DFT results

* monoclinic Ac₄PoTe₅ (P2₁/c, No. 14): r²SCAN+rVV10 shear modulus 24 GPa, Young's modulus 61 GPa
* monoclinic K₂MoO₄ (C2/m, No. 12): r²SCAN+rVV10 formation energy -2.30 eV per atom; vs measured: formation enthalpy -1498 kJ/mol (298.15 K)
* orthorhombic Bi₅Fe₈Mn₄Re₂Si₄ (Cmmm, No. 65), face: (1 1 1): a learned potential, on slabs that it relaxed and DFT didn't mean surface energy of the equilibrium shape, from slabs that a learned potential relaxed and DFT didn't 0.87 J/m², share of the equilibrium shape on its main form of face, from slabs that a learned potential relaxed and DFT didn't 31 %, flatness of the equilibrium shape, from slabs that a learned potential relaxed and DFT didn't 1.04, elongation of the equilibrium shape, from slabs that a learned potential relaxed and DFT didn't 1.12, sphericity of the equilibrium shape, from slabs that a learned potential relaxed and DFT didn't 0.88, share of the equilibrium shape on {111}, from slabs that a learned potential relaxed and DFT didn't 26 %
* orthorhombic Ac₂O₇Pb₂ (Imma, No. 74): r²SCAN+rVV10 formation energy -2.32 eV per atom
* monoclinic BCLa₂ (101) (P2₁/m, No. 11): r²SCAN surface energy 0.65 J/m²
* cubic CrCs₄Li₄Mo₃O₁₆ (P4̄3m, No. 215): r²SCAN+rVV10 magnetic moment 0.00 μB per atom
* IrSiTe (P21/c): r²SCAN+rVV10 bulk modulus 149 GPa
* Sc2NiGa (Fm-3m), (110) surface: r²SCAN (remark: on (110), next to Ni and Sc) energy of CH4's fragments side by side in r2SCAN -0.68 eV
* tetragonal O₁₂Si₅Sn₂ (I4̄2m, No. 121): r²SCAN volume 18.9 Å³ per atom
* orthorhombic Ge₂HoLiTe₄ (Cmmm, No. 65): r²SCAN+rVV10 volume 27.1 Å³ per atom
* rhombohedral BiF₆Li (0001) (R3̄, No. 148): r²SCAN+rVV10 semilocal ionisation energy 11.08 eV, semilocal electron affinity 7.64 eV
* monoclinic AlCaGeO₆Y (P2₁, No. 4): r²SCAN magnetic moment 0.00 μB per atom